{"formula": "cubic Li₂S", "xc": "RPBE", "computed minimum direct band gap [eV]": 4.431}
{"formula": "La₂YAl₃O₉", "sg": "P4/mmm", "case": "under biaxial strain of +1.5% in the (001) plane, other dimensions fixed", "xc": "DFT (PBE)", "remark": "doubtful", "harmonic average of the effective mass of holes over crystal directions [m_e]": 0.940}
{"formula": "ZnAl₂CSi", "sg": "P3m1", "case": "P = 3 GPa", "xc": "DFT (r2SCAN)", "volume [Å³ per atom]": 15.8}
{"formula": "Ba₃Y₂S₆", "sg": "I4/mmm", "case": "shear strain of +2.25% between the [100] and [001] directions", "xc": "DFT (PBEsol)", "strain energy per atom [meV/atom]": 0.261, "τ_shear [GPa]": 0.166}
{"formula": "hexagonal-diamond Ge", "sg": "P63/mmc", "case": "-1% biaxial strain in the (0001) plane", "xc": "Tersoff (force field)", "remark": "without LO-TO splitting", "highest optical phonon frequency at Γ [cm⁻¹]": 339, "measured": "unstrained Ge (4-layer polytype, P63/mmc): highest zone-centre phonon = 299 cm⁻¹ (powder, Raman)"}
{"formula": "Cd2InSbO2", "sg": "I4/mmm", "case": "at 2.5 GPa", "xc": "DFT (PBEsol)", "volume [Å³ per atom]": 17.9}
{"formula": "Ta₂O₅", "sg": "Cmmm", "case": "+1.5% uniaxial deformation along [001]", "xc": "DFT (PBE)", "volume [Å³ per atom]": 14.3, "measured": "unstrained Ta2O5 (Pmmm): volume = 12.73 Å³/atom (diffraction)"}
{"formula": "diamond cubic Sn", "xc": "DFT (PBEsol)", "Voigt–Reuss–Hill shear modulus [GPa]": 22.29, "Young's modulus (Voigt–Reuss–Hill average) [GPa]": 56.81, "second-order elastic constant C11 [GPa]": 62.55, "second-order elastic constant C12 [GPa]": 31.64, "second-order elastic constant C44 [GPa]": 28.49, "isotropic Poisson ratio (VRH)": 0.274, "measured": "C11 = 69 GPa (cubic, single crystal), C12 = 29 GPa (diamond), C44 = 36.2 GPa (inelastic neutron scattering); Sn (I41/amd): Poisson's ratio = 0.33 (293 K, annealed); Sn (tetragonal, I41/amd): Young's modulus = 49.9 GPa; Sn (β, I41/amd): shear modulus = 18.4 GPa (293 K)"}
{"formula": "Ge₃Si", "sg": "R3m", "xc": "PET-OMAD-S (machine-learned potential)", "volume [Å³ per atom]": 22.0}
{"formula": "w-BN", "sg": "P6₃mc", "case": "-2.4% uniaxial deformation along [112̄0], cell otherwise fixed", "xc": "GFN1-xTB (tight binding)", "computed band-gap energy [eV]": 9.48, "measured": "unstrained BN (hexagonal, P63/mmc): band gap = 5.97 eV (bulk)"}
{"formula": "PtRuCuAl", "sg": "Pmmm", "case": "at 9 GPa", "xc": "DFT (PBE)", "computed band-gap energy [eV]": 0.00}
{"formula": "CoGa", "sg": "R3̄m", "xc": "DFT (PBEsol)", "volume [Å³ per atom]": 12.1, "measured": "CoGa (Pm-3m): volume = 11.98 Å³/atom (diffraction)"}